Ag8Cu [R-3] | GGA-PBEsol | bulk modulus B0 123 GPa
alpha-AgGaO2 [R-3m] | HSE | bulk modulus B0 156 GPa [lab value: bulk modulus 169 GPa (3-layer polytype, powder, synchrotron XRD to 9.7 GPa)]
Ta3W4N7 [P-6m2] | HSE | bulk modulus B0 397 GPa
Nb4SnAuC2 [C2/m] | PET-OMat-S (machine-learned potential) | bulk modulus B0 166 GPa
Zr2Ni2InSb [I-42d] | PET-OMat-S (machine-learned potential) | bulk modulus B0 108 GPa
Si4C3Sn [R3m] | PET-OMat-S (machine-learned potential) | bulk modulus B0 134 GPa
La4PSe3 [I4/mmm] | r²SCAN | bulk modulus B0 74 GPa
Co4PtNi4 [I4/mmm] | PET-OMat-S (machine-learned potential) | bulk modulus B0 192 GPa
Ta8V [I4/mmm] | PET-OMat-S (machine-learned potential) | bulk modulus B0 186 GPa
Ga3Al3P2As4 [Pm] | PET-OMat-S+D3(BJ) (machine-learned potential) | bulk modulus B0 74 GPa
TaNbO5 [Cm] | r²SCAN (remark: doubtful: it relaxed to a cell whose proportions differ from the given one's by over 8%) | bulk modulus B0 64 GPa
Zr2RuGe2 [P4/mbm] | PET-MAD-S 1.6 (machine-learned potential) | bulk modulus B0 153 GPa
Hf3TaNb2C6 [C2/m] | GGA-PBEsol | bulk modulus B0 290 GPa
NiPt3Cu12 [Im-3m] | EAM (force field) | bulk modulus B0 157 GPa
Zr3ZnIn2 [P4/mmm] | MACE-MPA-0 (machine-learned potential) | bulk modulus B0 96 GPa
rocksalt BaO | AFQMC | bulk modulus B0 78 GPa [lab value: bulk modulus 74.06 GPa (298 K, isothermal)]
Ba4Sr8Mg3In [I4mm] | GGA-PBEsol | bulk modulus B0 15 GPa
Sr8ZnAg [Cmmm] | GGA-PBEsol | bulk modulus B0 17 GPa
La5Ta2O12 [C2/m] | MACE-MPA-0 (machine-learned potential) | bulk modulus B0 122 GPa
Ir4CoRu4 [Imm2] | PET-OMat-S (machine-learned potential) | bulk modulus B0 299 GPa
Y3LuSi4 [Cm] | PET-MAD-S 1.6 (machine-learned potential) | bulk modulus B0 76 GPa
TaPt2 [Immm] | PET-MAD-S 1.6 (machine-learned potential) | bulk modulus B0 219 GPa
SrAuP [Cmc21] | r²SCAN | bulk modulus B0 45 GPa
FeCoNi4 [Pmm2] | MEAM (force field) | bulk modulus B0 191 GPa
Ba2CaRuO6 [Fm-3m] | SevenNet-0 (machine-learned potential) (remark: not the ground state) | bulk modulus B0 101 GPa
Sc2AgGa [P4/mmm] | GGA-PBEsol | bulk modulus B0 89 GPa
MgHg2SSe2 [Cmc21] | PET-OMAD-S (machine-learned potential) | bulk modulus B0 51 GPa
1T-PtS2 [P-3m1] | HSE06+D3(BJ) | bulk modulus B0 66 GPa
Ti2Rh2ZnCu [C2/m] | PET-OMat-S (machine-learned potential) | bulk modulus B0 154 GPa
Hf4Ti2PdSb [Pm] | HSE | bulk modulus B0 126 GPa
NbNi4P2 [P42/mnm] | GGA-PBEsol | bulk modulus B0 238 GPa
Fe2CoPt3 [Cmmm] | GGA-PBEsol | bulk modulus B0 237 GPa